Crystal; Symmetry; Case; Functional; Remark; Result; measured
Hf6ScGaN; P3m1, #156; -; r²SCAN; -; E_form -0.5 eV per atom; -
Zr2PbB; R-3m, #166; -; MACE-MPA-0 (machine-learned potential); -; cell volume per atom 20 Å3/atom; -
InSc2Al4N7; R3m, #160; +2% biaxial strain in the (0001) plane; GW (G0W0 from HSE06); -; theoretical VBM–CBM gap 3.0 eV; -
AgAlTe2; Amm2, #38; -; OFR2; -; DOS within ~0.4 eV of EF 0.186 states/eV per atom; -
PdTe; Fm-3m, #225; -; HSEsol; -; theoretical VBM–CBM gap 0.0 eV; PdTe (P63/mmc): band gap = 0 eV (a metal, no gap)
Fe3Co4; I4/mmm, #139; -; r²SCAN; -; "DOS within ~0.2 eV of EF 0.361 states/eV per atom; spin polarisation near the Fermi level -28.51 %; largest single-site spin moment (m_max) 2.958 Bohr magnetons"; -
Al2TaN3O; Immm, #71; -; HSE06; -; E_form -0.4 eV per atom; -
BaPbF6; R-3, #148; -; r²SCAN; -; E_form -3.0 eV per atom; -
Fe2NiB3; R32; on the lattice of Fe2RuB3; HISS; -; theoretical VBM–CBM gap 0.0 eV; -
Rh8Ag; I4/mmm, #139; -; LDA; -; DOS within ~0.2 eV of EF 1.507 states/eV per atom; -
Cs2UO4; Cmmm, #65; -; r2SCAN+D4; -; "mean clamped-ion dielectric constant 2.846; long-wavelength index of refraction (isotropic average) 1.687"; -
BaGa2B2O7; Cmcm, #63; -; GGA-PBEsol; doubtful; hole effective mass (harmonic mean over directions) 2.094 m0; -
PdAu3Sn6; P3m1, #156; -0.8% biaxial strain in the (0001) plane; r²SCAN; -; cell volume per atom 23 Å3/atom; -
Fe2C; I4/mcm, #140; -; BLYP; -; "DOS within ~0.2 eV of EF 0.793 states/eV per atom; spin polarisation near the Fermi level -37.21 %; largest single-site spin moment (m_max) 1.770 Bohr magnetons"; -
Na2MgCl2Br2; Cmmm, #65; -; vdW-DF2; -; cell volume per atom 26 Å3/atom; -
Dy2CuGa; P4/mmm; -; SevenNet-l3i5 (machine-learned potential); not the ground state; E_form -0.4 eV per atom; -